* Ag2FeGeSe4 [I-42m]: r2SCAN meta-GGA largest atomic moment 3.32 μB, magnetisation 0.00 T, lead of parallel spins over the best other order -12 meV per magnetic atom
* monoclinic Cl10 Fe2 Hf1 [C2/m, #12]: r2SCAN+rVV10 largest atomic moment 3.96 μB, magnetisation 0.00 T, lead of parallel spins over the best other order -5 meV per magnetic atom
* EuScReH6 [F-43m]: r2SCAN meta-GGA magnetic moment 0.78 μB/atom
* monoclinic Cl6 Cu1 Rb2 Rh1 [Cc, #9], no spin: HSEsol calculated band gap 2.09 eV
* monoclinic Cl1 Li7 N2 [C2/c, #15]: r2SCAN meta-GGA formation energy -0.71 eV/atom
* hexagonal Ca1 Ga2 [P6_3/mmc, #194]: r2SCAN meta-GGA bulk modulus 55 GPa
* SOCl2 [P21/c]: r2SCAN+D4 density 2.08 g/cm³, energy above competing phases -45 meV/atom
* Co2O(SO4) [I41/amd]: r2SCAN+rVV10 spin polarisation of a current along its best direction 0.0 %
* LiCoNbO4 [Imma]: r2SCAN+U largest atomic moment 2.59 μB, magnetisation 0.00 T, lead of parallel spins over the best other order -8 meV per magnetic atom
* TiNi6Al [P4/mmm]: r2SCAN meta-GGA volume 11.2 Å³/atom
* cubic Br3 C1 Gd3 [I4_132, #214]: r2SCAN+rVV10 magnetic moment 0.00 μB/atom
* 2H-SnS2 [P-3m1]: r2SCAN+rVV10 step in the vacuum level across a free layer 0.00 eV
* TlCuOF [I212121]: a test of r2SCAN+rVV10's magnetic order (no splitting calculated) mean altermagnetic splitting in HSE06 0.000 eV
* orthorhombic As1 Cd1 Cs1 S3 [Ama2, #40]: HSE06 hybrid DFT calculated band gap 3.33 eV
* triclinic Ba1 Fe2 O8 P2 [P1, #1]: r2SCAN+U density 4.51 g/cm³
* Pb2SnGeTe4 [P4/mmm]: r2SCAN+rVV10 formation energy -0.27 eV/atom
* monoclinic Co2 Cs2 O5 [P2_1/c, #14]: r2SCAN+U formation energy -1.25 eV/atom
* Mo3Co2Be18 [Fd-3m]: r2SCAN meta-GGA shear modulus 82.5 GPa, Young's modulus 211 GPa
* Ba2GeSe4 [P21/m]: DFT (PBE) calculated band gap 0.94 eV
* RuNbO4 [Pc]: r2SCAN meta-GGA volume 11.1 Å³/atom
* zircon-type YbAsO4: r2SCAN meta-GGA volume 12.7 Å³/atom [measured: volume 12.64 Å³/atom (293 K, diffraction)]
* rhombohedral Ba1 Cl6 Zr1 [R-3, #148]: HSE06 hybrid DFT calculated band gap 4.92 eV
* trigonal Au1 Ba1 Cu1 H1 [P3m1, #156]: r2SCAN meta-GGA formation energy -0.40 eV/atom
* K2NiF4-type K2FeF4: HSE06 hybrid DFT magnetic moment 0.00 μB/atom